Computed values

Crystal	Symmetry	Case	Theory	Remark	Result	measured
intermetallic HoCo3Ga2	P6/mmm	-	DFT (PBE)	-	lattice constant a 8.948 Å; lattice constant c 3.837 Å	-
zinc-blende gallium(III) phosphide	-	at p = 4 GPa	DFT (PBE)	-	lattice constant a 5.417 Å; density 4.207 g/cm³; mean distance to the nearest neighbour 2.346 Å	GaP (zincblende, F-43m) at ambient pressure: a = 5.451 Å (298 K), density 4.13 g/cm³ (300 K)
LuMn3NiB (lutetium manganese nickel boride)	P6/mmm	-	DFT (PBE)	-	lattice constant a 5.044 Å; lattice constant c 7.065 Å	-
Ti2TaVC4	C2/m	-4.5% biaxial strain in the (001) plane	DFT (PBEsol)	-	lattice constant a 9.634 Å; lattice constant b 2.907 Å; lattice constant c 5.402 Å; density 8.378 g/cm³; mean distance to the nearest neighbour 2.059 Å; shortest distance from Ti to its first shell of neighbours 2.057 Å	-
Zr2Ti2CrN5 (zirconium titanium chromium nitride)	Immm	uniaxial strain ∥ [100]: +4.5%	DFT (PBEsol)	-	lattice constant a 3.217 Å; lattice constant b 4.336 Å; lattice constant c 15.13 Å; density 6.298 g/cm³; mean distance to the nearest neighbour 2.152 Å; shortest distance from Cr to its first shell of neighbours 2.168 Å	-
VSnS4 (vanadium tin sulfide)	P2/m	ε_biax = -0.75% in the (100) plane	PBE+D3(BJ)	not the ground state	lattice constant a 5.458 Å; lattice constant b 3.412 Å; lattice constant c 6.228 Å; density 4.265 g/cm³; mean distance to the nearest neighbour 2.408 Å; shortest distance from V to its first shell of neighbours 2.374 Å	-
HfZr4N5	I4/m	-0.5% uniaxial strain along [001]	DFT (PBEsol)	-	lattice constant a 7.190 Å; lattice constant c 4.515 Å; density 8.729 g/cm³; mean distance to the nearest neighbour 2.247 Å; shortest distance from N to its first shell of neighbours 2.237 Å; longest distance from N to its first shell of neighbours 2.300 Å	-
intermetallic MnCoNi2	Pmm2	ε_biax = -4.5% in the (001) plane	DFT (PBEsol)	-	lattice constant a 3.321 Å; lattice constant b 3.338 Å; lattice constant c 10.92 Å; density 9.511 g/cm³; mean distance to the nearest neighbour 2.355 Å; shortest distance from Ni to its first shell of neighbours 2.355 Å	-
Mo4S5SeTe2	P3m1	-3% biaxial strain in the (0001) plane	rev-vdW-DF2	-	lattice constant a 3.175 Å; lattice constant c 26.02 Å; density 6.422 g/cm³; mean distance to the nearest neighbour 2.462 Å; shortest distance from Mo to its first shell of neighbours 2.391 Å; longest distance from Mo to its first shell of neighbours 2.707 Å	-
ordered W0.5Mo0.5N	P3m1	ε_biax = -0.75% in the (0001) plane	DFT (PBE)	-	lattice constant a 5.695 Å; lattice constant c 5.754 Å; density 12.65 g/cm³; mean distance to the nearest neighbour 2.158 Å; shortest distance from N to its first shell of neighbours 2.139 Å; longest distance from N to its first shell of neighbours 2.233 Å	-
La2NiO4 (lanthanum nickel oxide)	Fmmm	ε_biax = -2.4% in the (110) plane	DFT (PBEsol)	-	lattice constant a 5.565 Å; lattice constant b 5.282 Å; lattice constant c 12.12 Å; density 7.470 g/cm³; mean distance to the nearest neighbour 2.083 Å; shortest distance from Ni to its first shell of neighbours 1.918 Å	unstrained La2NiO4 (Fmmm): density 7.02 g/cm³ (powder, 298 K, from literature cell parameters, X-ray density)
wurtzite ZnO	P63mc	-1.5% biaxial strain in the (0001) plane	DFT (PBEsol)	-	lattice constant a 3.183 Å; lattice constant c 5.294 Å; density 5.818 g/cm³; mean distance to the nearest neighbour 1.960 Å; shortest distance from O to its first shell of neighbours 1.960 Å; longest distance from O to its first shell of neighbours 1.964 Å	unstrained ZnO (P63mc): a = 3.249 Å; unstrained ZnO (zincite, P63mc): density 5.675 g/cm³ (298 K, theoretical, from X-ray diffraction)
Ti3Mo3Al2C4 (titanium molybdenum aluminum carbide)	P-3m1	at p = 12 GPa	r2SCAN meta-GGA	-	lattice constant a 3.008 Å; lattice constant c 18.16 Å; density 6.225 g/cm³; mean distance to the nearest neighbour 2.191 Å; shortest distance from Al to its first shell of neighbours 2.740 Å; longest distance from Al to its first shell of neighbours 3.008 Å	-
Li13Sn5	P-3m1	at 3 GPa	r2SCAN meta-GGA	-	lattice constant a 4.554 Å; lattice constant c 16.61 Å; density 3.806 g/cm³; mean distance to the nearest neighbour 2.722 Å; shortest distance from Li to its first shell of neighbours 2.686 Å; longest distance from Li to its first shell of neighbours 3.313 Å	Li13Sn5 (P-3m1) at ambient pressure: a = 4.7, c = 17.12 Å (diffraction), density 3.46 g/cm³
intermetallic Ag4CuInSn2	Pm	-	r2SCAN meta-GGA	-	lattice constant a 5.829 Å; lattice constant b 4.551 Å; lattice constant c 5.877 Å; density 9.023 g/cm³; mean distance to the nearest neighbour 2.778 Å; β of the conventional cell 90.55 °	-
intermetallic Pt4CuAl10	I4/mmm	uniaxial strain ∥ [110]: +1.2%	DFT (PBE)	-	lattice constant a 4.190 Å; lattice constant c 29.57 Å; density 7.124 g/cm³; mean distance to the nearest neighbour 2.559 Å; shortest distance from Pt to its first shell of neighbours 2.566 Å; longest distance from Pt to its first shell of neighbours 2.577 Å	-
intermetallic TiAgAl2	P4/mmm	-	DFT (PBEsol)	-	lattice constant a 4.072 Å; lattice constant c 3.791 Å; density 5.540 g/cm³; mean distance to the nearest neighbour 2.782 Å	-
copper nickel tin sulfide (Cu2NiSnS4)	I-4	ε_biax = -0.75% in the (001) plane	DFT (PBEsol)	-	lattice constant a 5.215 Å; lattice constant c 10.77 Å; density 4.905 g/cm³; mean distance to the nearest neighbour 2.233 Å; shortest distance from Cu to its first shell of neighbours 2.254 Å; longest distance from Cu to its first shell of neighbours 2.260 Å	-
ordered Sn0.25Ge0.125Si0.625	Cm	uniaxial strain ∥ [100]: -2%	DFT (PBEsol)	-	lattice constant a 14.73 Å; lattice constant b 4.056 Å; lattice constant c 6.969 Å; density 4.003 g/cm³; mean distance to the nearest neighbour 2.425 Å; shortest distance from Si to its first shell of neighbours 2.356 Å	-
MoCo9	P-6m2	+1.6% biaxial strain in the (0001) plane	DFT (PBEsol)	-	lattice constant a 2.553 Å; lattice constant c 19.81 Å; density 9.304 g/cm³; mean distance to the nearest neighbour 2.444 Å; shortest distance from Co to its first shell of neighbours 2.429 Å; longest distance from Co to its first shell of neighbours 2.609 Å	-
trichromium silicide (Cr3Si)	Pm-3n	at p = 8 GPa	DFT (PBE)	-	lattice constant a 4.473 Å; density 6.832 g/cm³; mean distance to the nearest neighbour 2.302 Å; shortest distance from Si to its first shell of neighbours 2.500 Å; longest distance from Si to its first shell of neighbours 2.500 Å; change in volume -3.008 %	Cr3Si (cubic, Pm-3n) at ambient pressure: a = 4.558 Å, density 6.4 g/cm³ (298 K)
TaNbC2	P-6m2	+1.6% biaxial strain in the (0001) plane	DFT (PBE)	-	lattice constant a 3.771 Å; lattice constant c 4.402 Å; density 9.121 g/cm³; mean distance to the nearest neighbour 2.177 Å; shortest distance from C to its first shell of neighbours 2.177 Å; longest distance from C to its first shell of neighbours 2.201 Å	-
PbHgS2 (lead mercury sulfide)	R3m	at p = 6 GPa	r²SCAN+D3(BJ)	-	lattice constant a 3.849 Å; lattice constant c 20.30 Å; density 9.028 g/cm³; mean distance to the nearest neighbour 2.741 Å; change in volume -7.284 %	-
α-SnO	P4/nmm	-1.6% biaxial strain in the (001) plane	PBE+D3(BJ)	-	lattice constant a 3.776 Å; lattice constant c 4.795 Å; density 6.542 g/cm³; mean distance to the nearest neighbour 2.228 Å; shortest distance from O to its first shell of neighbours 2.228 Å; longest distance from O to its first shell of neighbours 2.228 Å	unstrained SnO (P4/nmm): a = 3.8, c = 4.84 Å; unstrained SnO (tP4, P4/nmm): density 6.45 g/cm³